DFT results

## orthorhombic Hf2TeSO10 (Pmc21)
DFT (PBE) results
average nearest-neighbor distance around Te (CN = 4): 1.809 Å

## hexagonal Ru3YB2 (P6/mmm)
DFT (PBEsol) results
a-axis lattice constant: 5.452 Å
c: 2.996 Å
experiment: a = 5.481, c = 3.028 Å (diffraction)

## tetragonal BeTeO4 (I-4), neutral Te vacancy (VTe), calculated in a cell of 30 atoms
DFT (PBEsol) results
cell spin magnetic moment: 2 μB
maximum local spin moment: 0.296 μB

## rhombohedral CdPbSSe (R3m), (11-20) surface, 8.2 Å thick film
DFT (PBEsol) results
E_vac − E_VBM: 4.88 eV

## monoclinic ZrHfSe4 (C2/m), ultrathin sheet, 2-layer
PBE0@PBE results
remark: doubtful: the step to a band edge, which was taken from another method's bands, may not hold here
E_vac − E_VBM: 6.23 eV

## α-CaH2, substitutional Sb on the Ca site (SbCa), 1 out of 8
PW91 results
calculated max. energy gap near E_F: 1.173 eV
calculated energy separation between the highest filled and lowest empty states: 0.000 eV

## orthorhombic AlPtCoTi (Pmmm), substitutional Sc on the Ti site (ScTi), 25% Sc doping
DFT (PBEsol) results
density of states within about 0.4 eV of the Fermi energy: 0.706 states/eV per atom
spin polarization near the Fermi level: 13.76 %
cell spin magnetic moment: 3.143 μB
maximum local spin moment: 0.790 μB

## cubic Ru2Mg3 (P4132)
DFT (PBE) results
formation energy: -0.13 eV/atom